Calculated properties

## Mg2HfPb [P4/mmm]
MS2 results
mean density of states in a window of roughly ±0.2 eV centred on E_F: 0.446 states/eV per atom
mean Fermi velocity ⟨v_F⟩: 6.080 10⁵ m/s

## trigonal Pt-Ir-Co compound Pt3Ir2Co5 [P3m1], +1.5% biaxial strain in the (0001) plane
GGA-PBEsol results
mean density of states in a window of roughly ±0.2 eV centred on E_F: 1.224 states/eV per atom
spin polarization near the Fermi level: -20.93 %
maximum site-projected spin moment: 1.915 μB
mean biaxial stress (tension positive): 7.525 GPa

## rhombohedral La-Pt-Ni compound La2PtNi3 [R-3m], on the lattice of Ca2PtNi3
HSE results
mean density of states in a window of roughly ±0.2 eV centred on E_F: 0.404 states/eV per atom
isotropic shear modulus μ (Hill approximation): 48.18 GPa
Hill Young's modulus E_H: 131.5 GPa
elastic tensor component C11: 234.9 GPa
elastic tensor component C12: 129.3 GPa
elastic tensor component C13: 125.0 GPa

## monoclinic BaSbO3 [C2/m], on the lattice of BaBiO3
r²SCAN results
calculated VBM–CBM gap: 0.97 eV
measured: unstrained BaSbO3 (breathing-distorted cubic perovskite, Fm-3m): smallest direct gap = 2.54 eV (powder, 300 K, diffuse reflectance spectroscopy)

## tetragonal YSc4N5 (yttrium scandium nitride) [I4/m]
r²SCAN results
incompressibility: 199 GPa

## trigonal PdPtMnTe6 (palladium platinum manganese telluride) [P312]
GGA-PBEsol results
mass per unit volume: 8.597 g/cm^3
average nearest-neighbour interatomic distance: 2.647 Å
lattice parameter a: 6.883 Å
c-axis lattice parameter: 5.282 Å
⟨d_NN⟩ (Mn site, 6-fold coordination): 2.631 Å

## thortveitite (Sc2Si2O7) [C2/m], at 10 GPa
GGA-PBEsol results
energy at which optical absorption first reaches 10 per micrometre: 5.404 eV
R(589 nm): 10.42 %
optical constant n at 589 nm: 1.954
optical constant k at λ = 589 nm: 0.000
optical constant n at 193 nm: 2.357
optical constant k at λ = 193 nm: 0.751
measured: Sc2Si2O7 (C2/m) at ambient pressure: refractive index = 1.785 (at 589 nm, middle principal value)

## orthorhombic Au4Sn2BiSb (gold tin bismuth antimonide) [Cccm]
GGA-PBEsol results
volume per atom: 23.1 A^3/atom